Simulation summary

1. Ga2SiS (space group I-42d), temperature: 900, bands: hse06, carriers: holes, doping: 19: strained cells' stresses (r2SCAN) longitudinal elastic constant cl (input to AMSET) 123 GPa
2. TaBa3Sb3O (space group Pnma, #62): HSE06 hybrid DFT theoretical smallest direct band-gap energy Eg,dir 1.38 eV
3. α-Rh2O3: PBE0 atomic volume 10 Å^3/atom
4. CoGa2S4 (space group I-4): HSE06 with independent particles Abbe number from the HSE06 band structure 15.3, ion-clamped IPA dielectric constant computed on HSE06 bands 5.36, linear absorption coefficient at a wavelength of 193 nm from HSE06 hybrid-functional bands 75.88 per μm
5. Ba4O3 (210) surface (space group Pm-3m, #221): r2SCAN+rVV10 (remark: perhaps lowered by a distortion) surface energy γ 0.5 J m-2
6. MgZn2Sb2 (space group P-3m1): r2SCAN meta-GGA atomic volume 23 Å^3/atom
7. Dy2Se2S (space group Pnma, #62): r2SCAN+rVV10 E_f -2.3 eV per atom
8. SnBeAg2S4 (space group I-4, #82): r2SCAN meta-GGA ion-clamped dielectric constant (r²SCAN) 6.66
9. W3Mo4 (space group I4/mmm): r2SCAN meta-GGA electron-phonon resistivity at 300 K 6 μΩ-cm
10. InSc2Se (space group P63/mmc, #194): r2SCAN meta-GGA bulk modulus K 74 GPa
11. Ag2GaAlS4 (space group I-4): r2SCAN+rVV10 atomic volume 21 Å^3/atom
12. AlCdSbTe (space group R3m, #160), temperature: 300, carriers: holes, doping: 19: AMSET in r2SCAN with spin-orbit coupling μh (AMSET, 300 K) 153 cm²/(V s), Seebeck coefficient calculated with AMSET at 300 K and a hole concentration of 10¹⁹ cm⁻³ 209 μV K⁻¹, AMSET-calculated p-type power factor maximized over carrier concentration at 300 K 18.2 μW/(cm K²)
13. orthorhombic WBi2O6 (space group Pca21, #29): r2SCAN meta-GGA r2SCAN phonon thermal conductivity in the a direction at 300 K from Boltzmann transport theory 2.29 W m⁻¹ K⁻¹, phonon thermal conductivity along b at 300 K from r²SCAN Boltzmann transport calculations 1.21 W m⁻¹ K⁻¹, r2SCAN BTE lattice thermal conductivity along c at 300 K 2.42 W m⁻¹ K⁻¹, phonon mean free path at which the normalized cumulative κL reaches 0.5 (BTE with r2SCAN, T = 300 K) 3.1 nm, direction-averaged phonon thermal conductivity of the isotopically pure crystal at 300 K from the Boltzmann transport equation with r2SCAN 1.98 W m⁻¹ K⁻¹, fractional four-phonon contribution to the inverse lifetime of heat-carrying phonons at 300 K from Boltzmann transport theory at the r2SCAN level 11.2 %
14. Ti5Te4 (space group I4/m, #87): r2SCAN+rVV10 atomic volume 22 Å^3/atom [measured: volume 21.65 Å³/atom (diffraction)]
15. chalcopyrite MgSiAs2 (space group I-42d, #122): r2SCAN meta-GGA r2SCAN Boltzmann-transport lattice thermal conductivity κl along the best-conducting direction at 300 K 21.37 W m⁻¹ K⁻¹, r2SCAN isotope effect P = (κ_pure − κ_nat)/κ_nat on the lattice thermal conductivity at 300 K 1.1 %
16. Nd2Pr3N4 (space group P-3m1, #164): rev-vdW-DF2 E_f -1.3 eV per atom
17. VAl2O5 (011) surface (space group Cmcm, #63): r2SCAN meta-GGA ionization potential (IP) 4.8 eV
18. RhTaSi (space group Pnma, #62): r2SCAN meta-GGA bulk modulus K 256 GPa
19. Zn3MgO4 (space group Cm, #8): HSE06 with independent particles, at long wavelengths zero-frequency IPA birefringence from the HSE06 band structure 0.010, zero-frequency refractive index n(0) from HSE06 bands in the IPA 1.80
20. cristobalite-type BPO4 (space group I-4, #82): G0W0 from r2SCAN theoretical Eg,dir − Eg (G0W0, no excitonic effects) 0.35 eV
21. CsPO3 (space group P21/c, #14): r2SCAN+rVV10 net magnetization 0.0 Bohr magnetons per atom
22. Sc5S7 (space group C2/m, #12): r2SCAN meta-GGA ⟨ε2^inter⟩ (λ = 800–2500 nm) 4.4, mean absorption cross section per unit volume of a small sphere in water at wavelengths from 700 to 1350 nm 6.6 μm² per μm³, mean absorption cross section per unit volume of a small sphere in water at wavelengths from 400 to 700 nm 2.2 μm² per μm³
23. PtScGe (100) surface (space group Pnma, #62): r2SCAN+rVV10 workfunction 3.0 eV
24. Ni4InSb (space group Cmcm): r2SCAN meta-GGA shear modulus of elasticity 69 GPa, Young's modulus E 181 GPa
25. Pt6CoMgO12 (space group Pmmm, #47): r2SCAN+U E_f -1.0 eV per atom
26. BaPdGe (space group P213), start: PBEsol: G0W0 from PBEsol electron lifetime at 2 eV (G0W0 on PBEsol) 5.7 fs, electron inelastic mean free path at 2 eV (G0W0 on top of PBEsol) 1.9 nm, PBEsol+G0W0 quasiparticle lifetime of holes 2 eV below the Fermi level 5.9 fs, hole inelastic mean free path at 2 eV (G0W0 on top of PBEsol) 1.0 nm, electron inelastic mean free path at 5 eV (G0W0 on top of PBEsol) 0.5 nm
27. GaSbO4 (space group P21/c, #14): r2SCAN meta-GGA atomic volume 11 Å^3/atom
28. MnNb2B2 (space group P4/mbm, #127): r2SCAN meta-GGA chroma 2, perceptual lightness L* 77, red–green coordinate a* 1, b* 2, lowest plasma energy Ep over electric-field directions 2.64 eV, intermediate-to-maximum principal plasma frequency ratio 0.98
29. rutile SnO2 (space group P42/mnm, #136): r2SCAN meta-GGA E_f -1.9 eV per atom [measured: formation enthalpy -580.8 kJ/mol (cassiterite, 298.15 K)]
30. CdAgCs2 (space group R3m, #160): r2SCAN with the coupling to phonons electronic heat capacity coefficient γel (r2SCAN functional) 8.53 mJ/(mol K²)
31. Pb2O3 (space group P21/c, #14): r2SCAN meta-GGA shear modulus of elasticity 37 GPa, Young's modulus E 96 GPa
32. chalcopyrite Ga2AsP: r2SCAN meta-GGA bulk modulus K 80 GPa